DFT results

With r2SCAN, we obtain for titanium silicon carbide MAX phase a net magnetization of 0.0 μB per atom.
With vdW-DF3-opt2, we obtain for C15 Cr2Zr a net magnetization of 0.0 μB per atom.
Calculations on BaEr2CuO5 [Pnma] with PBEsol (remark: in its own antiferromagnetic order; 4f moments left out) yield a net magnetization of 0.0 μB per atom.
With MS2, we obtain for jamesonite (FePb4Sb6S14) a net magnetization of 0.0 μB per atom.
With HSEsol, we obtain for LiYbW2O8 [P2/c] a net magnetization of 0.1 μB per atom.
With PBE+D3, we obtain for cubic TaYbBa2O6 [Fm-3m, #225] a net magnetization of 0.1 μB per atom.
With RPBE, we obtain for Ba3Gd2P4S16 [Pbcn] (remark: in its own antiferromagnetic order) a net magnetization of 0.0 μB per atom.
Measurements on Pd3Gd (Pm-3m) find a saturation moment per atom of 1.75 μB (cubic AuCu3 type, 1.8 K, isothermal magnetisation). With revPBE, we obtain for cubic Pd3Gd [Pm-3m, #221] (remark: in its own antiferromagnetic order) a net magnetization of 0.0 μB per atom.
Calculations on Ni31Si12 [P321] with r2SCAN+D4 yield a net magnetization of 0.0 μB per atom.
With r2SCAN, we obtain for AlV4S8 [F-43m] a net magnetization of 0.4 μB per atom.
With PBEsol, we obtain for CdI2-type cobalt(II) bromide (remark: in its own antiferromagnetic order) a net magnetization of 0.0 μB per atom.
Measurements on Mn2VAl (Fm-3m) find a saturation moment per atom of 0.475 μB (4.2 K, magnetisation). Calculations on Heusler Mn2VAl [Fm-3m] with r2SCAN yield a net magnetization of 1.0 μB per atom.
With r2SCAN, we obtain for perovskite samarium chromite (remark: in its own antiferromagnetic order; 4f moments left out) a net magnetization of 0.0 μB per atom.
Experiment gives InMnNi2 (Fm-3m) a saturation moment per atom of 1.028 μB (5 K, SQUID magnetometry). Calculations on Heusler InMnNi2 with PBEsol yield a net magnetization of 1.0 μB per atom.
Measurements on FeBr2 (P-3m1) find a saturation moment per atom of 1.416 μB (in a saturating field, 4.2 K, magnetization above the metamagnetic transition at 3.15 T). Calculations on FeBr2 [P-3m1] with r2SCAN0 yield a net magnetization of 1.3 μB per atom.
With PBE, we obtain for uvarovite (Cr2Ca3Si3O12) (remark: in its own antiferromagnetic order) a net magnetization of 0.0 μB per atom.